First-principles data

| compound | symmetry | case | functional | result | lab value |
|---|---|---|---|---|---|
| cesium silver sulfide (Cs3AgS) | P6_3/mmc, No. 194 | - | r2SCAN | ΔE_f -0.6 eV atom⁻¹ | - |
| Cs2Ag8Te3Se3 | Pmm2 | - | PBEsol | D(E) averaged from about 0.4 eV below to about 0.4 eV above E_F 0.370 states/eV per atom | - |
| magnesium zinc oxide (MgZnO2) | Pm, No. 6 | +1% biaxial strain in the (001) plane | HSE06@PBE | theoretical band-gap energy 3.9 eV | Mg0.5Zn0.5O (alloy): band gap 4.5 eV (film) |
| barium tantalum titanium oxide (Ba3TaTi2O9) | P4/mmm, No. 123 | +2% biaxial strain in the (001) plane, other dimensions held | WC | D(E) averaged from about 0.4 eV below to about 0.4 eV above E_F 0.196 states/eV per atom | - |
| barium titanium lead oxide (Ba2TiPbO6) | P4/mmm, No. 123 | - | WC | average electron effective mass 0.27 m0 | - |
| Sn-Pb compound SnPb3 | P-4m2, No. 115 | - | PET-MAD-S 1.6 (machine-learned potential) | compression modulus 34 GPa | - |
| copper zinc silicon sulfide | Pmn2_1, No. 31 | -3.6% biaxial strain in the (001) plane | PBEsol | longest S–X distance (X = first-shell neighbor) 2.307 Å; lattice strain Δd/d_0 of the (001) planes 2.521 % | - |
| sodium selenate | Fddd, No. 70 | +2.4% uniaxial strain along [001] | PBE | longest O–X distance (X = first-shell neighbor) 1.677 Å; mean lateral strain ε_lat -0.538 % | - |
| zinc indium aluminum oxide (Zn3InAlO6) | R3m, No. 160 | +1% biaxial strain in the (0001) plane | PBEsol | theoretical min. direct gap 1.343 eV | - |
| cadmium metastannate | R32, No. 155 | +2.25% uniaxial strain along [1-100] | PET-MAD-S 1.6+D3(BJ) (machine-learned potential) | volume per atom 13 Å³/atom | - |
| zinc-blende cadmium telluride | - | +1% uniaxial strain along [001] | Stillinger-Weber (force field) | volume per atom 35 Å³/atom | unstrained CdTe (F-43m): volume 34.01 Å³/atom (diffraction) |
| Eu2Au12As6P | P-3 | - | PBE+U | maximum spin magnetic moment on a single atom 6.740 Bohr magnetons | - |
| Al3Ga2P3As2 | R3m | - | LDA | ΔE_f -0.5 eV atom⁻¹ | - |
| molybdenum thallium telluride (Mo3TlTe3) | P6_3/m, No. 176 | -1.5% biaxial strain in the (10-10) plane | SevenNet-l3i5 (machine-learned potential) | volume per atom 27 Å³/atom | unstrained Mo3TlTe3 (P63/m): volume 25.20 Å³/atom (diffraction) |
| Al2AsSb | Pmm2, No. 25 | - | r2SCAN | volume per atom 26 Å³/atom | - |
| hafnium tin sulfide (HfSnS4) | - | free-standing 2D crystal | PBEsol | average nearest-neighbour interatomic distance 2.540 Å; thickness between the outermost atoms 2.925 Å; unit cell dimension a 3.612 Å; cell parameter along the b axis 6.342 Å; Hf-site bond length averaged over the 6 nearest neighbours 2.549 Å | - |